Calculated properties

ScRh6C2S2 (Pm), +3% biaxial strain in the (100) plane by DFT (PBEsol) => mean atomic volume 13.1 Å³/atom
Hf4TiCN4 (R3m) by DFT (PBEsol) => mean atomic volume 11.1 Å³/atom
Dy2Ni3Si5 (Ibam) by DFT (PBE) => mean atomic volume 15.0 Å³/atom
Mg2SnSiO6 (R3), -1.5% uniaxial strain along [0001] by MACE-MPA-0 (machine-learned potential) => mean atomic volume 10.2 Å³/atom
Bi2Te3 (R-3m) by PBE+D3(BJ) => mean atomic volume 33.4 Å³/atom [observed: volume = 33.87 Å³/atom (diffraction)]
TaW (Cmmm), -0.75% uniaxial strain along [001] by DFT (PBE) => mean atomic volume 17.0 Å³/atom
GeSi3 (P3m1), at 4 GPa by GFN1-xTB (tight binding) => mean atomic volume 21.6 Å³/atom
Pb3CdTe4 (Imma) by r2SCAN meta-GGA => mean atomic volume 33.4 Å³/atom
Nb3SnS8 (Imm2) by PBE+D3(BJ) => mean atomic volume 19.7 Å³/atom
Li2AgSn (F-43m) by rev-vdW-DF2 => mean atomic volume 18.1 Å³/atom [observed: volume = 17.58 Å³/atom (diffraction)]
Ca2NI (R-3m), -2% uniaxial strain along [11-20] by DFT (PBEsol) => mean atomic volume 21.8 Å³/atom
HfMoWTiO8 (Pm) by DFT (PBEsol) => mean atomic volume 11.3 Å³/atom
Li5PS4Cl2 (Amm2), +1.5% uniaxial strain along [010] by rev-vdW-DF2 => mean atomic volume 18.6 Å³/atom
WMoGeSi3 (Amm2) by r2SCAN meta-GGA => mean atomic volume 13.8 Å³/atom
MgZnSSe (P3m1), +2% biaxial strain in the (0001) plane by PET-OMat-S (machine-learned potential) => mean atomic volume 24.1 Å³/atom
Ga2AlAs3 (I-4m2) by r2SCAN+D3(BJ) => mean atomic volume 22.6 Å³/atom